First-principles data

1. tetragonal MgCdHg$_{2}$Se$_{4}$ (magnesium cadmium mercury selenide) [I-42m, No. 121]: SOGGA11 computed E$_{g}$ 1.14 eV
2. hexagonal SrAl$_{2}$P$_{2}$ (strontium aluminum phosphide) [P6$_{3}$/mmc, No. 194]: MS2 (remark: doubtful: it includes the strain energy of another functional's geometry) enthalpy of formation -0.85 eV atom⁻¹
3. rhombohedral GaAl$_{3}$N$_{4}$ (gallium aluminum nitride) [R3m, No. 160]: PBEsol on HSE06 bands + SOC μ$_{h}$,ab (300 K) 44.27 cm2/V·s, μ$_{h}$ (∥ c, 300 K) 0.161 cm2/V·s, average μ$_{h}$ in the strain plane at room temperature 44.27 cm2/V·s, p-type carrier mobility at room temperature, perpendicular to the plane of applied strain 0.161 cm2/V·s
4. trigonal Cd$_{7}$HgTe$_{8}$ (cadmium mercury telluride) [P3m1, No. 156]: Stillinger-Weber (force field) lowest zone-centre optic mode frequency (negative when imaginary) 18.20 cm⁻¹
5. orthorhombic Rb$_{2}$Cu$_{2}$HfS$_{4}$ (rubidium copper hafnium sulfide) [C222, No. 21], -1.5% axial strain in the [001] direction: PET-MAD-S 1.6 (machine-learned potential) volume per atom 24.0 Å3/atom
6. TiTeS [Cm]: r2SCAN+D3(BJ) enthalpy of formation -1.08 eV atom⁻¹
7. monoclinic KCl$_{2}$ (potassium chloride) [C2/m, No. 12]: r2SCAN computed E$_{g}$ 2.96 eV
8. tetragonal Rb$_{2}$CdZrO$_{4}$ (rubidium cadmium zirconium oxide) [I-4, No. 82]: PBEsol B$_{0}$ 40 GPa
9. orthorhombic CoSi (cobalt silicide) [Immm, No. 71], cell parameters taken from RuSi: PBEsol net magnetization 0.10 μB per atom
10. triclinic CaGe$_{2}$O$_{5}$, biaxial ε$_{∥}$ = +1%, (100) plane: HSE06 (remark: without LO-TO splitting) highest phonon wavenumber at q = 0 (without LO–TO splitting) 870 cm⁻¹
11. La2IrTe [R-3m]: HSE06 Debye temperature from elastic wave velocities 205.9 K
12. monoclinic Ga$_{4}$N$_{3}$P [Pm, No. 6]: r2SCAN lowest zone-centre optic mode frequency (negative when imaginary) 100.3 cm⁻¹
13. tetragonal AlSb (aluminum antimonide) [P4$_{2}$/mnm, No. 136]: r2SCAN (remark: without LO-TO splitting) highest phonon wavenumber at q = 0 (without LO–TO splitting) 333 cm⁻¹ [measured: AlSb (F-43m): highest zone-centre phonon 319 cm⁻¹ (infrared reststrahlen reflectivity)]
14. trigonal TiAs$_{2}$O$_{6}$F$_{2}$ [P-3m1, No. 164], cell parameters taken from HfAs$_{2}$O$_{6}$F$_{2}$: DD-RSH-CAM computed E$_{g}$ (direct) 6.283 eV
15. tetragonal intermetallic Lu$_{2}$PdAg [P4/mmm, No. 123]: MACE-MPA-0 (machine-learned potential) stiffness matrix element C44 30.51 GPa, ν (Hill average) 0.332, longitudinal wave velocity of the polycrystalline aggregate 3.305 km/s, isotropic aggregate V$_{S}$ 1.658 km/s, Debye temperature from elastic wave velocities 198.8 K
16. triclinic SnGe$_{3}$S$_{8}$ [P1, No. 1]: DD-PBE0 computed E$_{g}$ 3.40 eV
17. rhombohedral CsRb$_{2}$Au$_{3}$Sb$_{2}$ (cesium rubidium gold antimonide) [R-3m, No. 166]: DD-r2SCANH computed E$_{g}$ 1.90 eV
18. rhombohedral MgPb$_{3}$SnS$_{5}$ (magnesium lead tin sulfide) [R3m, No. 160], -3.6% axial strain in the [0001] direction: PET-OMAD-S (machine-learned potential) lowest zone-centre optic mode frequency (negative when imaginary) 35.97 cm⁻¹
19. orthorhombic Na$_{2}$AgI$_{3}$ (sodium silver iodide) [Immm, No. 71]: SevenNet-l3i5+D3(BJ) (machine-learned potential) volume per atom 30.6 Å3/atom
20. orthorhombic Ta$_{2}$O$_{5}$ (tantalum oxide) [Pmmn, No. 59], biaxial ε$_{∥}$ = +1.5%, (001) plane: DSH computed E$_{g}$ 4.46 eV [measured: unstrained Ta2O5 (phase not stated): band gap 4.0 eV (approximate)]
21. tetragonal Cd$_{2}$SiO$_{4}$ [I-42m, No. 121]: PBEsol computed E$_{g}$ 1.70 eV
22. HfZrCo2Zn [Imm2], +1.5% uniaxial strain along [010]: OFR2 density of states within about 0.2 eV of the Fermi energy 0.893 states/eV per atom, E$_{strain}$ 1.977 meV per atom, uniaxial tensile stress (negative in compression) 2.867 GPa
23. rhombohedral PbZrO$_{3}$ (lead zirconium oxide) [R-3c, No. 167], cell parameters taken from BaZrO$_{3}$: TM computed E$_{g}$ 2.70 eV
24. hexagonal YRhP (yttrium rhodium phosphide) [P-62m, No. 189]: PBEsol B$_{0}$ 156 GPa
25. tetragonal SrZn$_{2}$P (strontium zinc phosphide) [I-4m2, No. 119]: r2SCAN+rVV10 density of states within about 0.2 eV of the Fermi energy 0.318 states/eV per atom, Fermi-surface average of v$_{F}$ 5.961 10⁵ m/s
26. Ti3Mo2Cu [P4/mmm]: PBEsol (remark: without LO-TO splitting) highest phonon wavenumber at q = 0 (without LO–TO splitting) 288 cm⁻¹
27. tetragonal LuTi$_{2}$InC (lutetium titanium indium carbide) [P4/mmm, No. 123]: r2SCAN density of states within about 0.2 eV of the Fermi energy 0.692 states/eV per atom
28. rhombohedral TaV$_{2}$MoO$_{6}$ (tantalum vanadium molybdenum oxide) [R3, No. 146], under 5 GPa: r2SCAN (remark: doubtful) lowest zone-centre optic mode frequency (negative when imaginary) 146.7 cm⁻¹
29. orthorhombic Ag$_{2}$SbOF$_{5}$ [Imm2, No. 44]: r2SCAN D$_{calc}$ 4.404 g cm⁻³, nearest-neighbor distance averaged over all atoms 1.971 Å, a 6.537 Å, lattice constant b 7.797 Å, unit cell dimension c 6.635 Å, mean bond length between the Sb site and its 6 nearest neighbours 1.922 Å
30. tetragonal Cd$_{2}$PbS$_{2}$Te [I-4m2, No. 119], cell parameters taken from Cd$_{2}$HgS$_{2}$Te: HSE06 lowest zone-centre optic mode frequency (negative when imaginary) -36.26 cm⁻¹
31. monoclinic K$_{2}$Cd$_{2}$OSe$_{2}$ [C2/m, No. 12], biaxial ε$_{∥}$ = -3%, (010) plane: r2SCAN (remark: without LO-TO splitting) highest phonon wavenumber at q = 0 (without LO–TO splitting) 612 cm⁻¹
32. hexagonal BaPdTe (barium palladium telluride) [P-6m2, No. 187]: AM05+SOC enthalpy of formation -1.16 eV atom⁻¹